Calculated properties

## bismuth oxyselenide [Immm]
LDA results
atomic volume: 22 A^3/atom
expt.: Bi2O2Se (I4/mmm): volume = 18.49 Å³/atom (diffraction)

## WPdPt [Cmcm], +3.6% biaxial strain in the (100) plane
PBEsol results
atomic volume: 16 A^3/atom

## wakefieldite (yttrium orthovanadate)
TM results
atomic volume: 13 A^3/atom
expt.: volume = 13.28 Å³/atom (diffraction)

## Nb$_{2}$TiAlC$_{2}$ [P6$_{3}$mc]
rev-vdW-DF2 results
atomic volume: 13 A^3/atom

## Bi$_{3}$SbSe$_{2}$Te$_{4}$ [R3m], +1.5% uniaxial strain along [1-100]
r2SCAN+D3(BJ) results
atomic volume: 32 A^3/atom

## AlPdBaSi2 [I4mm]
LDA results
atomic volume: 20 A^3/atom

## Cd$_{2}$Hg$_{3}$Te$_{5}$ [R3m]
PBEsol results
atomic volume: 34 A^3/atom

## MgSc$_{2}$GeO$_{6}$ [P$\bar{3}$m1]
rigid-ion Morse (force field) results
atomic volume: 12 A^3/atom

## YZnPS [R-3m]
r2SCAN+D3(BJ) results
atomic volume: 22 A^3/atom

## In$_{3}$AlSbAs$_{3}$ [Pmm2]
PET-OMAD-S (machine-learned potential) results
atomic volume: 28 A^3/atom

## MgPt$_{3}$O$_{6}$ [Cmmm]
PET-OMAD-S (machine-learned potential) results
atomic volume: 11 A^3/atom

## VMoIrAu [Pmmm]
WC results
atomic volume: 15 A^3/atom